DFT (r2SCAN) gives magnesium boron nitride (P4/mmm, tetragonal) (-2.4% strain applied along the [001] axis) a mean atomic volume of 10 Å³ per atom. Experimentally, unstrained Mg3BN3 (P63/mmc) has a volume of 12.46 Å³/atom (diffraction).
DFT (PBEsol) predicts that C₄Hf₂NbSi (P3m1, trigonal) (fixed NbTi₂SiC₄ cell) (remark: without LO-TO splitting) has a highest phonon wavenumber at q = 0 (without LO–TO splitting) of 819 cm^-1.
DFT-LDA gives P (Amm2) (-2% biaxial strain in the (001) plane) a mean atomic volume of 18 Å³ per atom. As measured, unstrained P (Cmce) has a volume of 19.03 Å³/atom (293 K, diffraction).
DFT (r2SCAN) gives TiCo2Ge (Fm-3m) (+2% biaxial strain in the (110) plane, other dimensions held) a density of states N(E) averaged over approximately EF ± 0.2 eV of 0.207 states/eV per atom, a mean Fermi velocity ⟨vF⟩ of 4.353 10⁵ m/s, a spin polarization around the Fermi energy of 99.53 %, a max. atomic spin moment ms of 1.227 Bohr magnetons, a strain-induced change in total energy of 13.46 meV per atom and an average of the two in-plane principal stresses (tension taken as positive) of 8.376 GPa.